Task: estimate the DFT (PBEsol) result for Ga substituting for B in ZrFe3B2 (space group P6/mmm) (1 in 12).
Answer: lattice parameter a 4.873 Å, c 3.073 Å, ⟨d⟩ from the doped site to its 6 NNs 2.320 Å and per-atom volume change ΔV/V_0 2.645 %

Task: estimate the DFT (PBEsol) result for a (112̄0) surface slab of In₃Te₂ (slab thickness of about 9 Å).
Answer: lattice parameter a 7.479 Å, cell parameter along the b axis 9.521 Å, average nearest-neighbor distance 2.970 Å and geometric thickness (center to center of the outermost atoms) 6.911 Å

Task: estimate the DFT (PBEsol) result for weissbergite (TlSbS₂).
Answer: lattice parameter a 6.062 Å, cell parameter along the b axis 6.274 Å and c 11.68 Å
As measured, it has a = 6.123, b = 6.293, c = 11.838 Å (on the paper's own axes).

Task: estimate the DFT (r2SCAN) result for Sb_Ge (8-fold site) in Ca₂ScPd₄Ge₃ (space group P4̄m2) (doped with 16.7% antimony) (remark: doubtful: the k-mesh, or the interpolation on it, may be too coarse).
Answer: lattice parameter a 4.206 Å, c 11.11 Å and ⟨d⟩ from the doped site to its 8 NNs 2.874 Å

Task: estimate the DFT (r2SCAN) result for Sc₃Sb₂S (space group P3̄m1).
Answer: lattice parameter a 3.982 Å and c 9.909 Å

Task: estimate the DFT (r2SCAN) result for Li_Al in hcp Al (doped with 2.78% lithium).
Answer: lattice parameter a 2.812 Å, c 4.657 Å, ⟨d⟩ from the doped site to its 12 NNs 2.822 Å and per-atom volume change ΔV/V_0 -0.052 %

Q: What does DFT (r2SCAN) give for BaZn2Bi2 (space group I4/mmm)?
A: The lattice parameter a is 5.079 Å and the c is 11.01 Å.

Q: What does DFT (r2SCAN) give for Co_V in Rb₂LiVF₆ (space group Fm3̄m) (on 1 of 4 sublattice sites)?
A: The lattice parameter a is 8.179 Å, the ⟨d⟩ from the doped site to its 6 NNs is 2.023 Å and the per-atom volume change ΔV/V_0 is 0.099 %.

Q: What does DFT (r2SCAN) give for Yb substituting for Sc in LiScAuAl (space group F-43m) (1 in 8)?
A: The lattice parameter a is 6.432 Å, the ⟨d⟩ from the doped site to its 8 NNs is 2.804 Å and the per-atom volume change ΔV/V_0 is 1.457 %.

Task: estimate the r²SCAN+D3(BJ) result for Sb_V (next to 1 S and 5 Se) in Mo₂V₂S₅Se₃ (space group Pm) (on 1 of 4 sublattice sites).
Answer: lattice parameter a 5.751 Å, cell parameter along the b axis 3.261 Å, c 12.33 Å, ⟨d⟩ from the doped site to its 6 NNs 2.643 Å and per-atom volume change ΔV/V_0 4.901 %

Q: What does DFT (r2SCAN) give for HfSb2 (space group Pnnm)?
A: The lattice parameter a is 9.939 Å, the cell parameter along the b axis is 15.04 Å, the c is 3.901 Å, the density is 9.614 g/cm3, the average nearest-neighbor distance is 2.960 Å and the smallest interatomic separation is 2.920 Å.
Experiment gives it a = 9.978, b = 14.989, c = 3.851 Å (diffraction, on the paper's own axes).

Task: estimate the r²SCAN+D3(BJ) result for Sb_Sn (next to 6 Se) in TaSn₂SSe₅ (space group P3m1) (on 1 of 8 sublattice sites).
Answer: lattice parameter a 3.692 Å, c 18.56 Å, ⟨d⟩ from the doped site to its 6 NNs 2.725 Å and per-atom volume change ΔV/V_0 0.368 %

Task: estimate the DFT (r2SCAN) result for Al substituting for Zn in MnZnTi2O6 (space group R3) (1 in 4).
Answer: lattice parameter a 5.087 Å, c 13.92 Å, ⟨d⟩ from the doped site to its 6 NNs 1.960 Å and per-atom volume change ΔV/V_0 -1.225 %

Q: What does DFT (r2SCAN) give for Sr₄Sb₂O (space group I4mm)?
A: The lattice parameter a is 4.984 Å, the c is 17.37 Å, the density is 4.693 g/cm3, the average nearest-neighbor distance is 2.868 Å and the average Sr nearest-neighbor distance is 2.714 Å.

Q: What does DFT (r2SCAN) give for Al_Sn (5-fold site) in Sr₂Rh₄ZnSn₃ (space group C222) (on 1 of 9 sublattice sites)?
A: The lattice parameter a is 6.314 Å, the cell parameter along the b axis is 6.310 Å, the c is 10.60 Å, the ⟨d⟩ from the doped site to its 5 NNs is 2.486 Å and the per-atom volume change ΔV/V_0 is -1.281 %.

Q: What does hybrid DFT (HSE06) give for Zn_Cd (site 3 of 4) in MgCd₄S₂Te₃ (space group R3m) (doped with 25% zinc)?
A: The lattice parameter a is 4.363 Å, the c is 53.88 Å, the ⟨d⟩ from the doped site to its 4 NNs is 2.598 Å and the per-atom volume change ΔV/V_0 is -3.720 %.

Task: estimate the DFT (r2SCAN) result for SrAuCuSi2 (space group I-4m2).
Answer: lattice parameter a 4.278 Å and c 10.14 Å

Task: estimate the DFT (r2SCAN) result for CaInB₂O₆ (space group R3̄).
Answer: lattice parameter a 4.914 Å and c 16.55 Å

Q: What does DFT (r2SCAN) give for S substituting for C (site 3 of 3) in Ti4TaAl2C3 (space group R3m) (1 in 12)?
A: The lattice parameter a is 3.094 Å, the c is 48.60 Å, the ⟨d⟩ from the doped site to its 6 NNs is 2.271 Å and the per-atom volume change ΔV/V_0 is 1.438 %.

Task: estimate the DFT (r2SCAN) result for Bi_Sn in Pb₂Sn₂Se₃Te (space group Pmmm) (on 1 of 8 sublattice sites).
Answer: lattice parameter a 4.368 Å, cell parameter along the b axis 6.222 Å, c 8.819 Å, ⟨d⟩ from the doped site to its 6 NNs 3.102 Å and per-atom volume change ΔV/V_0 0.797 %

Task: estimate the DFT (r2SCAN) result for Ti₃Nb (space group Amm2).
Answer: lattice parameter a 9.152 Å, cell parameter along the b axis 3.154 Å, c 4.826 Å, density 5.638 g/cm3, average nearest-neighbor distance 2.804 Å and smallest interatomic separation 2.797 Å

Task: estimate the DFT (r2SCAN) result for BaMnCoP₂ (space group I4̄m2).
Answer: lattice parameter a 3.802 Å, c 12.41 Å, density 5.798 g/cm3, average nearest-neighbor distance 2.429 Å and average distance between Co and its 4 nearest neighbours 2.198 Å

Task: estimate the DFT (r2SCAN) result for Bi_Si in TaSi₂ (space group P3₂12) (on 1 of 18 sublattice sites).
Answer: lattice parameter a 4.835 Å, c 6.622 Å, ⟨d⟩ from the doped site to its 14 NNs 2.952 Å and per-atom volume change ΔV/V_0 3.487 %

Task: estimate the DFT (r2SCAN) result for Cd_Ge (site 2 of 2) in 4H-Ge (space group P6₃/mmc) (on 1 of 72 sublattice sites).
Answer: lattice parameter a 4.007 Å, c 13.19 Å, ⟨d⟩ from the doped site to its 4 NNs 2.550 Å and per-atom volume change ΔV/V_0 0.572 %

Task: estimate the hybrid DFT (HSE06) result for MgGeN₂ (space group P2₁/c).
Answer: lattice parameter a 5.510 Å, cell parameter along the b axis 6.485 Å, c 5.507 Å, density 4.221 g/cm3, average nearest-neighbor distance 1.899 Å and β angle of the conventional unit cell 92.02 degrees
Experimentally, MgGeN2 (Pna21) has a density of 4.41 g/cm³ (X-ray density, X-ray powder diffraction).

Q: What does DFT (r2SCAN) give for In_Si in SrAg₂SiTe₄ (space group I222) (on 1 of 4 sublattice sites)?
A: The lattice parameter a is 7.555 Å, the cell parameter along the b axis is 7.754 Å, the c is 8.528 Å, the ⟨d⟩ from the doped site to its 4 NNs is 2.759 Å and the per-atom volume change ΔV/V_0 is 0.684 %.

Q: What does DFT (r2SCAN) give for Se_N in β-CuCNS (space group P6₃mc) (on 1 of 8 sublattice sites)?
A: The lattice parameter a is 3.794 Å, the c is 11.11 Å, the mean distance between the dopant and the closest atom is 1.706 Å and the per-atom volume change ΔV/V_0 is 2.131 %.

Q: What does hybrid DFT (HSE06) give for LaAuO (space group P4/nmm)?
A: The lattice parameter a is 4.045 Å, the c is 7.635 Å, the density is 9.354 g/cm3, the average nearest-neighbor distance is 2.617 Å and the smallest interatomic separation is 2.363 Å.

Task: estimate the DFT (PBEsol) result for Co_Ni in Fe₃NiN (space group Pm3̄m) (on 1 of 8 sublattice sites).
Answer: lattice parameter a 3.701 Å, ⟨d⟩ from the doped site to its 12 NNs 2.608 Å and per-atom volume change ΔV/V_0 0.051 %

Task: estimate the DFT (r2SCAN) result for Ta_Nb in Z-phase NbCrN (on 1 of 8 sublattice sites).
Answer: lattice parameter a 3.004 Å, c 7.369 Å, ⟨d⟩ from the doped site to its 5 NNs 2.172 Å and per-atom volume change ΔV/V_0 -0.032 %

Q: What does DFT (PBEsol) give for Ni₅Si (space group Cmmm)?
A: The lattice parameter a is 3.497 Å, the cell parameter along the b axis is 10.22 Å, the c is 3.477 Å, the density is 8.594 g/cm3, the average nearest-neighbor distance is 2.419 Å and the smallest interatomic separation is 2.414 Å.

Q: What does DFT (PBEsol) give for Li₃TaO₄ (space group C2/m)?
A: The lattice parameter a is 9.800 Å, the cell parameter along the b axis is 3.034 Å, the c is 5.112 Å, the density is 5.944 g/cm3, the average nearest-neighbor distance is 1.989 Å and the average distance between Ta and its 6 nearest neighbours is 1.998 Å.